At the r2SCAN level, Li2Zn(CO3)2 in R-3 shows a r2SCAN gap without the coupling of 4.38 eV.
At the r²SCAN+rVV10 level, Ba2HfSe4 in P21/m shows an electron mass (at 5° from the normal to the ab plane) of 0.52 m_e, an electron mass (along b) of 0.86 m_e and an electron mass (at 5° from a) of 0.89 m_e.
At the r2SCAN level, Hf3CoNi2 in No. 123 shows a states at Fermi level with spin-orbit coupling of 0.59 per eV per atom and a cohesive energy with spin-orbit coupling of 5.70 eV/atom.
At the r2SCAN level, La3Sn5 in No. 63 shows a calculated band gap of 0.00 eV. In experiments on it, the band gap is 0 eV (metallic, no gap).